DFT results

Formula	Symmetry	System	Theory	Remark	Result	experiment
orthorhombic AlTaO4	Pbcn	(010)-oriented surface, t_film = 16.9 Å	GGA-PBE	-	IP 7.03 eV	-
rhombohedral W3Mo4	R3m	tantalum incorporated on the tungsten sublattice (Ta_{W}) (next to 4 Mo and 4 W), 1/12 substitution	GGA-PBEsol	-	a-axis length 4.447 Å; unit cell dimension c 19.00 Å; mean dopant-site bond length (CN = 8) 2.737 Å; per-atom volume change ΔV/V_0 0.337 %	-
YN	-	thin (001)-oriented layer, thickness t ≈ 7 Å	HSE03	-	computed E_gap 1.07 eV	-
CoNi3Si8	Cmmm	-	GGA-PBEsol	-	N(E) within ~0.4 eV of E_F 0.191 states/eV per atom	-
orthorhombic Al3InAs2Sb2	Fmm2	-	r2SCAN+D3(BJ)	-	conduction-band effective mass 0.14 m0	-
H2Al2SO3	-	neutral aluminum monovacancy (V_{Al}) (4-fold site) in a sheet, supercell of 32 atoms	GGA-PBEsol	-	conduction band minimum below the vacuum level 5.61 eV	-
TiIrO4	P21/c	(010) surface, 4.8 Å film	GGA-PBEsol	-	surface energy γ 1.50 J/m^2	-
monoclinic CoPdSi2	P2_1	-	r²SCAN	-	N(E) within ~0.2 eV of E_F 0.398 states/eV per atom	-
HfTiSi2	P21/m	-	GGA-PBEsol	-	a-axis length 5.098 Å; unit-cell parameter b 3.685 Å; unit cell dimension c 6.674 Å; calculated density 7.486 g/cm3; average nearest-neighbor distance 2.516 Å; conventional unit-cell parameter β 91.03 degrees	-
ilmenite NaNbO3	-	-	GGA-PBE	-	Voigt–Reuss–Hill shear modulus 37.84 GPa; Young's modulus (Voigt–Reuss–Hill average) 97.49 GPa; elastic stiffness coefficient c11 191.4 GPa; elastic stiffness coefficient c12 91.37 GPa; elastic stiffness coefficient c13 26.49 GPa; elastic stiffness coefficient c33 92.89 GPa	-
monoclinic WMoS4	Cm	-	PET-OMAD-S (machine-learned potential)	doubtful: it includes the strain energy of another functional's geometry	formation energy per atom -0.94 eV/atom	-
cubic diamond (C)	-	(110)-oriented surface, 3.8-Å-thick slab passivated with hydrogen	GGA-PBEsol	-	IP 3.85 eV	-
L10 CoPt	-	(110)-oriented surface, t_film = 9.4 Å	GGA-PBEsol	-	surface energy γ 2.59 J/m^2	-
orthorhombic GeS	-	two-dimensional (2D) nanosheet, 2-layer stack	LDA	-	computed E_gap 1.37 eV	GeS (Pnma): band gap 1.6 eV (nanostructure, 60 layers, absorption edge)
wurtzite GaP	P6_3mc	(11-20)-oriented surface, t_film = 7.7 Å	MS2	-	IP 5.79 eV	GaP (F-43m): ionisation energy 6.01 eV
trigonal Al2AsBi	P3m1	(11-20)-oriented surface, t_film = 8.6 Å	AM05	-	IP 4.52 eV	-
orthorhombic InGaSTe	Pmn2_1	(100)-oriented surface, t_film = 6.1 Å	LDA	-	computed direct band gap 0.281 eV	-
1T-CrTe2	P-3m1	two-dimensional (2D) nanosheet, 1L	PW91	-	magnetization M 0.80 μ_B/atom	-
cubic ReO3	-	neutral carbon interstitial defect (C_{i}), supercell of 32 atoms	GGA-PBEsol	-	maximum atomic displacement in the host lattice 2.170 Å	-
MgCl2	-	two-dimensional (2D) nanosheet	r²SCAN	-	conduction band minimum below the vacuum level 2.48 eV	-
orthorhombic NiGe	-	-	GGA-PBE	-	a-axis length 5.400 Å; unit-cell parameter b 3.479 Å; unit cell dimension c 5.849 Å; calculated density 7.938 g/cm3; average nearest-neighbor distance 2.355 Å; average distance from Ge to its 6 nearest neighbors 2.441 Å	a = 5.381, b = 3.428, c = 5.811 Å (diffraction, on the paper's own axes)
rhombohedral RhCo	R-3m	-	vdW-DF-C09	-	magnetization M 1.08 μ_B/atom	-
Nb2O5	Pmmn	(010) surface, 12.9 Å film	PBE0@PBE	-	IP 7.36 eV	Nb2O5 (phase not stated): ionisation energy 7.79 eV
BaSrZnAs2	P3m1	-	GGA-PBEsol	-	formation energy per atom -0.80 eV/atom	-
tetragonal Mo3WGe4Si4	I4mm	-	GGA-PBE	-	N(E) within ~0.4 eV of E_F 0.175 states/eV per atom	-
rhombohedral CrF3	R-3c	cobalt incorporated on the chromium sublattice (Co_{Cr}), 1/8 substitution	r²SCAN	doubtful: the moment doesn't fit the electron count, so bands are partly filled on this k-mesh	net spin magnetization integrated over the cell 24.23 μ_B; maximum site-projected spin moment 3.095 μ_B	-
4H-Ge	-	substitutional indium dopant (In_{Ge}) (site 1 of 2), 12.5% In-doped	HSEsol	-	computed energy of the lowest unoccupied state relative to the highest occupied state 0.000 eV	-
Sn2SiGeSe4S4	-	two-dimensional (2D) nanosheet	HSE06@PBE	-	computed E_gap 0.99 eV	-
RuPb2	P42/mnm	(100) surface, 16.8 Å film	GGA-PBEsol	-	work function Φ 3.96 eV	-
orthorhombic Ca2AuAs	Immm	-3% biaxial strain in the (110) plane, indexed on the ordered cell	GGA-PBEsol	-	a-axis length 4.904 Å; unit-cell parameter b 5.153 Å; unit cell dimension c 6.936 Å	-
zinc-blende AlP	-	(110)-oriented surface, t_film = 7.7 Å	GGA-PBE	doubtful: it includes the strain energy of another functional's geometry	surface energy γ 0.89 J/m^2	-
monoclinic GeSi9	Cm	neutral silicon monovacancy (V_{Si}) (site 9 of 9), supercell of 30 atoms	r²SCAN	-	mean radial shift ⟨Δr⟩ of the defect's first neighbours (negative if inward) -0.134 Å; maximum atomic displacement in the host lattice 0.205 Å	-